Computed values

As measured, AlH3 (R-3c) has an optical gap of 3.72 eV (powder, UV-vis diffuse reflectance absorption edge). Calculations on alpha-alane (AlH3) with GW (G0W0 from PBE) yield a calculated band gap of 4.57 eV.
Calculations on CdMg3O4 [P3m1] with PW91 yield a calculated band gap of 1.20 eV.
As measured, unstrained RuAs2 (Pnnm) has a band gap of 0.69 eV (powder, temperature-dependent resistivity). With GW (G0W0 from PBE), we obtain for marcasite-type RuAs2 [Pnnm] (+1.5% uniaxial strain along [010]) a calculated band gap of 0.77 eV.
With PBE+U, we obtain for LuYIn2 [Fm-3m] a calculated band gap of 0.00 eV.
As measured, unstrained BN (hexagonal, P63/mmc) has a band gap of 5.8 eV (direct). Calculations on wurtzite BN (-1.6% biaxial strain in the (11-20) plane) with PBEsol yield a calculated band gap of 4.86 eV.
In experiments on Ta2O5 (phase not stated), the band gap is 4.0 eV. Calculations on orthorhombic Ta2O5 [Cmmm] with PBE0@PBE yield a calculated band gap of 4.70 eV.
With HSE06@PBE, we obtain for monoclinic ordered AlAs0.5Sb0.5 [Cm] (+1.6% biaxial strain in the (100) plane) a calculated band gap of 1.16 eV.
Measurements on unstrained MnSi (P213) find a band gap of 0 eV (a metal, no gap). With LDA, we obtain for B20 MnSi [P2_13] (+3% biaxial strain in the (111) plane, other dimensions held) a calculated band gap of 0.00 eV.
With AM05, we obtain for monoclinic ordered In0.5Sc0.25Al0.25N [Cm] (-2% uniaxial strain along [100]) a calculated band gap of 1.43 eV.
With HSE06, we obtain for orthorhombic ordered Sn0.5Ge0.5O2 [Pnc2] a calculated band gap of 3.19 eV.
With PBE0@PBE, we obtain for cubic HfOS [P2_13] (+1.5% biaxial strain in the (001) plane, other dimensions held) a calculated band gap of 4.77 eV.
Calculations on cubic GeOSe [P2_13] (on the lattice of ZrOSe) with HSE06 yield a calculated band gap of 0.00 eV.
Calculations on orthorhombic Ti2VMoSi8 [C222] (+6.75% shear strain between [100] and [001]) with r²SCAN yield a calculated band gap of 0.00 eV.
Calculations on orthorhombic CdZnSiTe4 [Aem2] with PBEsol yield a calculated band gap of 1.37 eV.
Calculations on a 2D sheet of MgI2 (+0.8% uniaxial strain in its plane, at right angles to a shortest lattice vector) with PBEsol yield a calculated band gap of 3.58 eV.
Calculations on tetragonal ReNCl4 [I4] (+2.4% uniaxial strain along [001], other dimensions held) with LDA yield a calculated band gap of 0.90 eV.